Simulation summary

hybrid DFT (HSE06) run on PtLa2BaO5 [P4/mbm, No. 127] finished: theoretical smallest valence-to-conduction band separation at the same k-point = 3.96 eV
DFT (r2SCAN) run on PbPd2Yb [Fm-3m, No. 225] finished: theoretical density = 12.42 g/cm3, signed distance to the hull of all other phases (positive above) = 0 meV per atom, atomization energy per atom = 3.92 eV atom⁻¹, total DOS at the Fermi energy = 1.48 per eV per atom
r²SCAN+rVV10 run on MoO3-II [P21/m] finished: shear modulus μ = 49 GPa, Young's modulus E = 116 GPa
hybrid DFT (HSE06) run on Ba2DyBiO6 [R-3] finished: heat of formation = -2.47 eV atom⁻¹
r²SCAN+rVV10 run on BiGaKSb2As [Pnma, No. 62] finished: shear modulus μ = 21 GPa, Young's modulus E = 50 GPa
DFT (r2SCAN) run on Rh5Al3Mn2Be2Se16 [P2/m, No. 10], (001) face (remark: may be polar) finished: E_surf = 0.71 J m-2
DFT (r2SCAN) run on CaSiN2 [I-42d], (101) surface finished: E_surf = 1.72 J m-2
r²SCAN+rVV10 run on BiRh2AsTe2 [P21], (001) surface finished: E_surf = 0.97 J m-2
r²SCAN+U run on SnNiCu2O4 [P2/m, No. 10] finished: total magnetic moment per atom = 0.00 μ_B/atom
hybrid DFT (HSE06) run on zirconium mononitride [P6_3/mmc, No. 194] finished: total magnetic moment per atom = 0.00 μ_B/atom
r²SCAN+U run on Ti6O11 [P1, No. 1] (remark: without LO-TO splitting) finished: highest Γ-point phonon frequency = 800 1/cm
r²SCAN, from the Fermi surface run on TaS2 [P63/mmc] finished: directionally averaged Drude plasma energy = 2.11 eV; vs expt.: plasma energy 2.98 eV (roughly, in the basal plane, from the integrated optical conductivity, on a single crystal)